SevenNet-0 (machine-learned potential) gives rhombohedral PdNiSi₄ (R3̄m) (remark: doubtful: it relaxed to a cell whose proportions differ from the given one's by over 8%) a volume per atom of 15 Å³/atom.
MACE-MPA-0+D3(BJ) (machine-learned potential) gives tetradymite-type Sb₂SeTe₂ (R3̄m) a volume per atom of 30 Å³/atom. Measurements on it find a volume of 30.32 Å³/atom (302 K, diffraction).
SevenNet-0+D3(BJ) (machine-learned potential) predicts that wolframite-type ScTaO₄ has a volume per atom of 12 Å³/atom.
MACE-MPA-0 (machine-learned potential) predicts that hexagonal HfSi (P6₃/mmc) (remark: doubtful: it relaxed to a cell whose proportions differ from the given one's by over 8%) has a volume per atom of 19 Å³/atom. In experiments on HfSi (Pnma), the volume is 16.97 Å³/atom (diffraction).
DFT-PBEsol gives orthorhombic Cs₂SnBr₃I₃ (Fmm2) a volume per atom of 39 Å³/atom.
rVV10 predicts that trigonal TiSTe (P3m1) has a volume per atom of 24 Å³/atom.
PET-OMAD-S (machine-learned potential) gives α-MoGe₂ a volume per atom of 15 Å³/atom. Experiment gives it a volume of 15.65 Å³/atom (diffraction).
MACE-MPA-0 (machine-learned potential) gives monoclinic ordered YInSc₂Al₁.₅Ga₀.₅N₆ (C2) a volume per atom of 12 Å³/atom.
PBE+D3(BJ) gives zinc blende AlP (F4̄3m) a volume per atom of 20 Å³/atom.
SevenNet-0 (machine-learned potential) predicts that PbZrO3 (Amm2) has a volume per atom of 15 Å³/atom. In the lab, it shows a volume of 14.36 Å³/atom (diffraction).
DFT-PBE predicts that monoclinic ordered Zn₃Al₁.₅Ga₀.₅O₆ (Pm) has a volume per atom of 11 Å³/atom.
DFT-PBEsol predicts that fluorite CdF₂ (Fm3̄m) has a volume per atom of 13 Å³/atom. Measurements on it find a volume of 13.03 Å³/atom (diffraction).